Crystal & Symmetry & Case & Method & Remark & Result & lab value \\
\hline
VW$_{2}$N$_{3}$ (vanadium tungsten nitride) & Amm2 & (010)-oriented surface, 8.5 Å thick film & PBE & - & work function φ 4.41 eV & - \\
ordered HfS$_{0.5}$Se$_{1.5}$ & C2/m & freestanding sheet, 2-layer slab & HSE06@PBE & - & calculated E$_{g}$ 1.32 eV & bulk HfS0.5Se1.5 (alloy, P-3m1): band gap = 1.35 eV (300 K, optical absorption edge) \\
Ta$_{5}$NbC$_{2}$N & P1 & - & MACE-MPA-0 (machine-learned potential) & - & G$_{H}$ 105.8 GPa; Young's modulus (Voigt–Reuss–Hill average) 281.5 GPa; largest normal-mode wavenumber at the simulation cell's Brillouin-zone center 613.8 1/cm; mixing energy relative to Ta$_{5}$NbN$_{3}$ and Ta$_{5}$NbC$_{3}$ in the Cm structure 11.76 meV/atom; Poisson's ratio (Voigt–Reuss–Hill average) 0.331; polycrystalline P-wave velocity 5.509 km/s & - \\
BaSrF$_{2}$Cl$_{2}$ & Imma & S$_{Cl}$ (9-fold site), 1 in every 8 substituted & MACE-MPA-0 (machine-learned potential) & - & ΔE$_{sub}$ 2.64 eV & - \\
PbSi$_{5}$C$_{6}$ & P3m1 & O$_{i}^{0}$, simulation box of 36 atoms & PBE & - & maximum host-atom displacement 0.777 Å & - \\
AgIn & C2/m & (100) surface, 4.9 Å film & PBE & - & mean NN distance 2.988 Å; slab thickness d between the centres of the outermost atoms 2.893 Å; closest atom–atom distance 2.961 Å & - \\
CdZnTe2 & P3m1 & (11-20) surface, 9.0 Å film & PBE+D4 & - & ionization potential 5.36 eV & - \\
AlB2-type yttrium diboride & P6/mmm & S$_{B}$, 1 in every 16 substituted & PW91 & doubtful: it includes the strain energy of another functional's geometry & ΔE$_{sub}$ -0.71 eV & - \\
KNaH$_{2}$SeS & Pm & - & PBE & - & average electron effective mass 0.37 m_e & - \\
hcp rhodium & - & (0001)-oriented surface, 4.3 Å thick film & LDA & - & work function φ 5.43 eV & Rh (Fm-3m): work function = 4.58 eV (carefully out-gassed surface, thermionic emission) \\
ZrSn2 & Fddd & (010) surface, 9.7 Å film & r2SCAN & - & work function φ 4.30 eV & - \\
HfTaC$_{2}$ (hafnium tantalum carbide) & R$\bar{3}$m & - & r2SCAN & - & electronic density of states near the Fermi level (within about 0.4 eV) 0.255 states/eV per atom & - \\